We ran HISS on MgPb2Zn2Se5 (space group I-4m2) and found that its computed direct band gap is 1.793 eV.
When In₃Sc₂YSe₆ (space group C2/m, #12) is calculated with SevenNet-0 (machine-learned potential) (remark: without LO-TO splitting), the ω_max(Γ) is 200 cm^-1.
When Au₅MgAs (space group P4/mmm, #123) is calculated with MACE-MPA-0 (machine-learned potential), the formation energy is -0.16 eV per atom.
When InTlCs₂Cl₄ (space group P2/m, #10) is calculated with DFT (PBEsol), the incompressibility is 19 GPa.
We ran r2SCAN meta-GGA on AuLuGe (space group P6₃mc, #186) (+2% uniaxial strain along [1-100], other dimensions held) (remark: doubtful: the average over energy may be far from the value at the Fermi level itself, and can even change the other way) and found that its density of electronic states g(E) within roughly 0.2 eV on either side of the Fermi level is 0.163 states/eV per atom.
When SnSc₂Se (space group R-3m, #166) is calculated with MACE-MPA-0 (machine-learned potential) (remark: without LO-TO splitting), the ω_max(Γ) is 193 cm^-1.
When unstrained SiC (4H, P63mc) is measured, the band gap is 3.25 eV (300 K). We ran GLLB-SC on SiC (space group P3m1, #156) (+3% uniaxial strain along [11-20], other dimensions held) and found that its computed band gap E_g is 2.72 eV.
We ran MACE-MPA-0 (machine-learned potential) on TlAsS2 (space group R3m) (remark: without LO-TO splitting) and found that its ω_max(Γ) is 254 cm^-1.
We ran r2SCAN meta-GGA on AcCuTeO6 (space group P312) (+1.2% shear strain between [11-20] and [0001]) and found that its largest local magnetic moment (spin contribution) is 1.030 μB, its energy relative to the unstrained structure is 0.368 meV per atom and its shearing stress (τ) is 0.711 GPa.
When NbTi (space group Imma, #74) is calculated with r2SCAN meta-GGA, the density of electronic states g(E) within roughly 0.2 eV on either side of the Fermi level is 1.508 states/eV per atom, the mean Fermi velocity ⟨v_F⟩ is 3.074 10⁵ m/s, the isotropically averaged Drude plasma energy is 5.160 eV and the directionally averaged resistivity–mean free path product is 6.697 10⁻¹⁶ Ω m².
When BiSrBaAsO₆ (space group R3, #146) is calculated with SCAN, the formation energy is -2.16 eV per atom.
When Zn2MgO3 (alloy, P63mc) is measured, the band gap is 3.99 eV (film, optical transmission). When Zn₂MgO₃ (space group P3m1, #156) (at 5 GPa) is calculated with SCAN+rVV10, the computed direct band gap is 1.750 eV.
We ran r2SCAN meta-GGA on GaAl4N5 (space group Imm2) (+1% uniaxial strain along [100]) and found that its lowest q = 0 optical phonon frequency ν_opt (minus sign if imaginary) is 166.3 cm^-1, its orientation-averaged phonon thermal conductivity at 300 K is 110.2 W/m·K and its average lattice thermal conductivity of the isotopically pure crystal at 300 K is 113.9 W/m·K.
We ran DFT-LDA on NaHS (space group P2₁/m, #11) and found that its volume is 15.5 Å³/atom.
When ordered BaCa₂PSb₀.₅As₀.₅ (space group I4mm, #107) is calculated with DFT (PBEsol), the direction-averaged optical dielectric constant is 6.856, the static refractive index n(0) averaged over directions is 2.618 and the birefringence Δn (n_e − n_o) is -0.064.
When Sc₄NiMg₃ (space group Im-3m, #229) is calculated with BEEF-vdW, the incompressibility is 57 GPa.